Computed values

formula & symmetry & case & functional & remark & result & measured \\
\hline
Ga$_3$SbAs$_2$ & #119 & - & MS1 & - & average volume per atom 25 Å³ per atom & - \\
ZrSnS2Te2 & P3m1 & - & rVV10 & - & softest optical mode frequency at q = 0 (negative if unstable) 21.19 cm^-1 & - \\
Ag2InGaTe4 & I-42m & - & vdW-DF2 & - & softest optical mode frequency at q = 0 (negative if unstable) 23.61 cm^-1 & - \\
BAl3Sb4 & R3m & at 1.5 GPa & HSE06 & - & average volume per atom 26 Å³ per atom & - \\
MgZn2Se3 & P63mc & - & r2SCAN & - & E$_f$ -1.0 eV/atom & - \\
TaTi$_2$SiC$_4$ & #156 & uniaxial strain ∥ [0001]: -0.8% & HSE06 & - & average volume per atom 13 Å³ per atom & - \\
MnRh$_2$Al$_3$ & #123 & - & r2SCAN & - & softest optical mode frequency at q = 0 (negative if unstable) 118.3 cm^-1 & - \\
GaAl$_2$N$_2$P & #156 & -2.25% strain along the [11$\bar{2}$0] axis, no transverse cell relaxation & r2SCAN & doubtful & λ$_{ep}$ 0.145; mean free path of electrons at 300 K 39.49 nm & - \\
SrGe$_2$Te$_3$ & #164 & - & PET-OMAD-S (machine-learned potential) & - & C44 44.57 GPa; Poisson's ratio (Hill) 0.242; longitudinal sound speed in the polycrystalline material 3.705 km/s; transverse elastic wave velocity in the polycrystal 2.160 km/s; θ$_D$ from the mean sound velocity 231.3 K & - \\
TaSbO5 & P4/nmm & - & MACE-MPA-0 (machine-learned potential) & without LO-TO splitting & top zone-centre optical mode 894 cm^-1 & - \\
Ga$_6$P$_3$As$_2$Sb & #25 & - & EV93 & - & conduction-band effective mass 0.11 m_e & - \\
Nb4V3WAl4 & P2/m & - & PBEsol & - & bulk modulus K 179 GPa & - \\
γ-Sr$_2$GeSe$_4$ & - & - & PBEsol & - & average volume per atom 28 Å³ per atom & volume = 28.70 Å³/atom (diffraction) \\
Sr$_2$SeH$_2$ & #164 & - & PBEsol & - & softest optical mode frequency at q = 0 (negative if unstable) 98.18 cm^-1; direction-averaged optical dielectric constant 4.522; long-wavelength index of refraction (isotropic average) 2.127; optical anisotropy Δn (n$_e$ − n$_o$) -0.013 & - \\
Ge$_5$Si$_3$ & #6 & +2.4% (001) biaxial strain & r2SCAN & - & softest optical mode frequency at q = 0 (negative if unstable) 71.31 cm^-1 & - \\
V$_3$Mo$_3$Au$_2$ & #155 & - & PET-OMat-S (machine-learned potential) & - & softest optical mode frequency at q = 0 (negative if unstable) 74.58 cm^-1 & - \\
In$_2$AlGaP$_3$As & #8 & +0.5% (010) biaxial strain & HSE06 & - & calculated E$_{gap}$ 1.7 eV & - \\
KAg$_3$TiSe$_4$ & #215 & - & GAM & - & bulk modulus K 22 GPa & - \\
Cs$_4$Au$_2$SbP & #38 & - & r2SCAN & - & calculated min. direct gap 1.392 eV & - \\
BaO & #136 & - & WC & - & average volume per atom 26 Å³ per atom & - \\
Y$_2$CuNi & #123 & - & r2SCAN & - & ρ(300 K) 19 uOhm cm & - \\
LuSc$_2$InGaN$_5$ & #44 & - & r2SCAN & doubtful: the cell and its end members may not have kept one structure & mixing enthalpy with respect to Imm2 Sc$_3$InGaN$_5$ and Imm2 Lu$_3$InGaN$_5$ 15.64 meV/atom & - \\
ZrMoS$_4$ & #160 & - & rVV10 & - & C33 51.00 GPa; C44 9.84 GPa; Poisson's ratio (Hill) 0.294 & - \\
AcAgOSe & P4/nmm & - & LDA & doubtful & static dielectric constant κ 19 & - \\
Hf2SiO & P63/mmc & - & r2SCAN & - & softest optical mode frequency at q = 0 (negative if unstable) 60.65 cm^-1 & - \\
CdZn2S2Se & Cmc21 & - & r2SCAN & without LO-TO splitting & top zone-centre optical mode 323 cm^-1 & - \\
LaYLuF$_3$Br$_6$ & #8 & - & r²SCAN+D3(BJ) & - & average volume per atom 29 Å³ per atom & - \\
YMoN3 & Ama2 & - & r2SCAN & - & static dielectric constant κ 24 & - \\
In$_4$AlSbP$_4$ & #44 & - & PBEsol & - & average volume per atom 26 Å³ per atom & - \\
VPd2Pt & P4/mmm & - & revTPSS & - & E$_f$ -0.3 eV/atom & - \\
monoclinic Cu2GeS3 & Cc & +0.75% biaxial strain in the (001) plane & HISS & - & average volume per atom 19 Å³ per atom & - \\
wolframite-type NiMoO$_4$ & #13 & uniaxial strain ∥ [100]: +2.4% & PBEsol & not the ground state; without LO-TO splitting & top zone-centre optical mode 778 cm^-1 & unstrained NiMoO4 (P2/c): highest zone-centre phonon = 852 cm⁻¹ (polycrystal, 295 K, Raman spectroscopy) \\